Computed values

Calculations on Ge [Cmcm] with GFN1-xTB (tight binding) yield a cell volume per atom of 26.0 Å³/atom. Experiment gives Ge (Fd-3m) a volume of 22.63 Å³/atom (298 K, diffraction).
Calculations on hexagonal AlCuNiTi [P63mc] with HISS yield a cell volume per atom of 13.3 Å³/atom.
With DFT-r2SCAN, we obtain for rhombohedral Mo2VP3 [R32] a cell volume per atom of 14.1 Å³/atom.
Calculations on monoclinic CdMgO2 [C2/c] with DFT-PBEsol yield a cell volume per atom of 11.8 Å³/atom.
Calculations on cubic BiAgCa [F-43m] with r²SCAN-L yield a cell volume per atom of 28.0 Å³/atom.
With PET-OMat-S+D3(BJ) (machine-learned potential), we obtain for β-SeO2 (-1.6% biaxial strain in the (001) plane) a cell volume per atom of 14.4 Å³/atom. In experiments on unstrained SeO2 (P42/mbc), the volume is 14.75 Å³/atom (286 K, diffraction).
Calculations on trigonal Hg2Cd4STe5 [P3m1] (+2% biaxial strain in the (0001) plane) with DFT-PBEsol yield a cell volume per atom of 33.4 Å³/atom.
Calculations on orthorhombic Ru3Zr2GeSi3 [Amm2] with DFT-r2SCAN yield a cell volume per atom of 15.5 Å³/atom.
With DFT-PBEsol, we obtain for cubic CrMoV2 [F-43m] (+3% biaxial strain in the (001) plane) a cell volume per atom of 13.5 Å³/atom.
With DFT-HSE06, we obtain for monoclinic PbP2O6 [C2/m] a cell volume per atom of 15.1 Å³/atom. As measured, PbP2O6 (P21/c) has a volume of 13.91 Å³/atom (diffraction).
Calculations on monoclinic Ag2Ba2S2Se [C2/m] (+3% biaxial strain in the (001) plane) with DFT-HSE06 yield a cell volume per atom of 30.4 Å³/atom.
Calculations on AlScCu2O2Te2 [P4mm] with MACE-MPA-0 (machine-learned potential) yield a cell volume per atom of 17.3 Å³/atom.